First-principles data

According to BLYP, SrNiAlGe₂ [I4mm] has an E_f of -0.45 eV per atom.
According to MACE-MPA-0 (machine-learned potential), Cs₂SrMnI₅Br [I4mm] has an E_f of -1.49 eV per atom.
According to PBEsol, MgCdH2O2F2 [Pm] has an E_f of -1.99 eV per atom.
At the LDA level, Sn₂SiGe₃ [Cm] shows an E_f of 0.06 eV per atom.
At the SevenNet-0 (machine-learned potential) level, AgInTeSe [I2₁2₁2₁] shows an E_f of -0.36 eV per atom.
According to PBEsol, HfS2 [Pca21] has an E_f of -1.51 eV per atom.
At the HSE06 level, SnGe2Si2 [Imm2] shows an E_f of 0.09 eV per atom.
According to r²SCAN+SOC, TiZn₂Sb [P4/mmm] has an E_f of -0.10 eV per atom.
At the optPBE-vdW level, Ti2VGe2Si4 [C222] shows an E_f of -0.34 eV per atom.
At the r2SCAN level, Na2AlGaSe4 [I-4] shows an E_f of -1.12 eV per atom.
At the PET-MAD-S 1.6 (machine-learned potential) level, Ca2Au2Ag2SiGe3 [C2] shows an E_f of -0.40 eV per atom.
According to r²SCAN+SOC, Ti₃C₂Ta [P6₃/mmc] has an E_f of -0.71 eV per atom.
According to rev-vdW-DF2, ordered Hf₀.₅Zr₀.₅Au [P4mm] has an E_f of -0.61 eV per atom.
At the LDA level, Ag2InAlS2Se2 [P1] (remark: doubtful: it includes the strain energy of another functional's geometry) shows an E_f of -0.53 eV per atom.
According to LDA, KLaBaF₆ [P3] (remark: doubtful: it includes the strain energy of another functional's geometry) has an E_f of -4.00 eV per atom.
At the r2SCAN level, InAlBAs₃ [Pmn2₁] shows an E_f of -0.19 eV per atom.
According to vdW-DF3-opt1, AuSbTe [C2/c] (remark: doubtful: it includes the strain energy of another functional's geometry) has an E_f of -0.08 eV per atom.
According to rev-vdW-DF2, ZnFe₇N₂ [I4/mmm] (remark: doubtful: it includes the strain energy of another functional's geometry) has an E_f of 0.01 eV per atom.
According to PBEsol, NbNi2 [P6/mmm] has an E_f of -0.17 eV per atom.
At the r2SCAN level, Ta4PdPt5 [Amm2] shows an E_f of -0.62 eV per atom.
According to HSE06, LiSi₂As₃ [Imm2] has an E_f of -0.26 eV per atom.
According to BEEF-vdW, Hf₂TiSiO₈ [Cmm2] has an E_f of -3.12 eV per atom.
According to HSE06, ZrIrCoAl [F4̄3m] has an E_f of -0.98 eV per atom.
At the PET-OMat-S (machine-learned potential) level, Ta₂Ni [Fmmm] shows an E_f of -0.12 eV per atom.
At the HSE06 level, ordered Rb₂S₀.₅Te₀.₅ [R3̄m] shows an E_f of -1.08 eV per atom.
At the HSE06+D3(BJ) level, gamma-InSe (remark: doubtful: it includes the strain energy of another functional's geometry) shows an E_f of -0.59 eV per atom. In the lab, it shows a formation enthalpy of -118 kJ/mol (at 298 K).
According to WC, SrGeSSe [P4/mmm] has an E_f of -1.07 eV per atom.
At the SevenNet-0 (machine-learned potential) level, TiGe2 [I4/mmm] shows an E_f of -0.34 eV per atom.
According to rev-vdW-DF2, Sr6Cu2AuBi3 [Immm] has an E_f of -0.62 eV per atom.
According to r²SCAN+rVV10, In2Ga2TeSe5 [Cm] (remark: doubtful: it includes the strain energy of another functional's geometry) has an E_f of -0.63 eV per atom.
At the SevenNet-0 (machine-learned potential) level, Co₄NbV₃ [I4/mmm] shows an E_f of -0.08 eV per atom.
According to HSE06, SrIn2PbCl6 [R3] has an E_f of -1.50 eV per atom.